Calculated properties

With B3LYP, we obtain for C40 CrSi2 in P6222 a calculated minimum direct band gap of 1.920 eV. Experiment gives it a smallest direct gap of 0.67 eV (optical absorption).
With DFT-LDA, we obtain for SrFeCoSi2 in I-4m2 (+2.25% biaxial strain in the (001) plane) a N(E) within ~0.2 eV of EF of 0.576 states/eV per atom.
With GGA-PBEsol, we obtain for NaRbAsH in P3m1 a harmonic mean of the directional hole effective masses of 1.024 mₑ, a polycrystalline shear modulus in the Voigt-Reuss-Hill approximation of 9.66 GPa, a VRH Young's modulus of 24.13 GPa, a stiffness matrix element C11 of 40.32 GPa and a stiffness matrix element C12 of 14.41 GPa.
With HSE12, we obtain for Sn2Zn2Mg4CaSr in Amm2 a calculated bandgap of 0.0 eV.
Calculations on Rh2HfSc in Fm-3m with TM yield an average volume per atom of 17 Å3/atom.
With r2SCAN+SOC, we obtain for RuScNaH6 in F-43m an electron band mass of 0.84 mₑ.
Calculations on MgRb2I2Cl2 in I4/mmm with MACE-MPA-0 (machine-learned potential) yield an average volume per atom of 42 Å3/atom.
With DFT-LDA, we obtain for InSr3O in Pm-3m (with the lattice vectors of Ba3InO) a N(E) within ~0.2 eV of EF of 0.912 states/eV per atom.
Calculations on ordered Ge0.5Sn0.5S in C2/m with DFT-LDA (remark: without LO-TO splitting) yield a highest optical phonon frequency at Γ of 244 cm-1.
Calculations on ZnCdMg2Te4 in Pmm2 with PET-MAD-S 1.6 (machine-learned potential) yield a polycrystalline shear modulus in the Voigt-Reuss-Hill approximation of 14.83 GPa, a VRH Young's modulus of 39.41 GPa, a frequency of the highest optical mode at Γ in the computed cell of 265.4 cm-1, a ΔH_mix relative to Cd3ZnTe4 (Pmm2) and Mg3ZnTe4 (Pmm2) of -2.458 meV/atom, a ν_VRH of 0.329 and an aggregate compressional wave velocity VP of 3.523 km/s.
Calculations on Ge6SiC in Pm with HSE yield a N(E) within ~0.4 eV of EF of 0.084 states/eV per atom.
With GGA-PBEsol, we obtain for Sn4PbMgSe3S3 in P2/m an average volume per atom of 25 Å3/atom.
With SevenNet-0+D3(BJ) (machine-learned potential), we obtain for CuK4RbSb2 in R-3m an enthalpy of formation of -0.4 eV atom⁻¹.
Calculations on Pd2TiMg in Fm-3m (with the lattice vectors of MgHfPd2) with GGA-PBEsol yield a N(E) within ~0.2 eV of EF of 0.907 states/eV per atom, an avg. Fermi velocity vF of 3.655 10⁵ m/s, a ħω_p (directional average) of 4.551 eV and a product of resistivity and electron mean free path, averaged over directions of 9.213 10⁻¹⁶ Ω m².
Calculations on CuMoNbTi in F-43m ((001) plane strained biaxially by +1%, remaining dimensions unchanged) with r²SCAN yield a lowest q = 0 optical phonon frequency ν_opt (minus sign if imaginary) of 165.4 cm-1.
Calculations on CsVS2 in C2/c with r²SCAN yield a largest on-site spin moment of 1.742 μB.
With GGA-PBEsol, we obtain for Ca3Pb6BiSb2 in C2/m an enthalpy of formation of -0.4 eV atom⁻¹.
With DFT-LDA, we obtain for TaW2N3 in Cm a N(E) within ~0.2 eV of EF of 0.433 states/eV per atom.
Calculations on Zn3Au2CuPd6 in Cmmm (under an applied pressure of 10 GPa) with BLYP yield a N(E) within ~0.4 eV of EF of 0.258 states/eV per atom.
With GGA-PBEsol, we obtain for Ti2HfSiC4 in P3m1 (remark: doubtful) a static εr of 27.
Calculations on CuIrWMo in F222 with TM yield a calculated bandgap of 0.0 eV.
Calculations on L12-ordered CuAu3 with r2SCAN+SOC yield a N(E) within ~0.4 eV of EF of 0.272 states/eV per atom.
With HSE, we obtain for Mg4SSe2Te in Pmm2 an average volume per atom of 27 Å3/atom.
With r²SCAN, we obtain for AuHfTi in P4/nmm a volumetric mass density of 12.48 g/cm³, an average nearest-neighbor distance of 2.797 angstrom, a lattice parameter a of 3.288 angstrom, a unit-cell parameter c of 10.42 angstrom and an average distance from the Hf site to its 14 nearest neighbors of 3.226 angstrom.
Calculations on PtRh2W3 in P4/mmm with HSE yield an average volume per atom of 15 Å3/atom.
Calculations on PbHgBe2Te4 in P3m1 with GGA-PBEsol yield an enthalpy of formation of -0.1 eV atom⁻¹.
With r²SCAN, we obtain for L10 PtFe ([100] axis strained by +3%, remaining dimensions unchanged) a lowest q = 0 optical phonon frequency ν_opt (minus sign if imaginary) of 150.2 cm-1.
Calculations on Sr2Cd3O5 in Immm (on the lattice of Sr2Zn3O5) with HSE (remark: doubtful) yield a calculated bandgap of 0.7 eV.
Calculations on SnCaN2 in I-42d with HSE yield a calculated bandgap of 2.4 eV. When SnCaN2 (R-3m) is measured, the band gap is 2.3 eV (UV-vis diffuse reflectance).
Calculations on NiPd3Zn4As4 in P-43m with DFT-LDA (remark: doubtful) yield a ΔH_mix relative to NiZnAs (F-43m) and PdZnAs (F-43m) of -4.330 meV/atom.
With GGA-PBEsol, we obtain for Tl2MgSiSe4 in I-42m a stiffness matrix element C13 of 18.59 GPa, a stiffness matrix element C33 of 79.91 GPa, a stiffness matrix element C44 of 10.90 GPa, a ν_VRH of 0.316, an aggregate compressional wave velocity VP of 2.784 km/s and an isotropic aggregate VS of 1.444 km/s.
With WC, we obtain for LiKS in P4/nmm (with the lattice vectors of RbLiS) (remark: doubtful) a harmonic mean of the directional hole effective masses of 1.180 mₑ.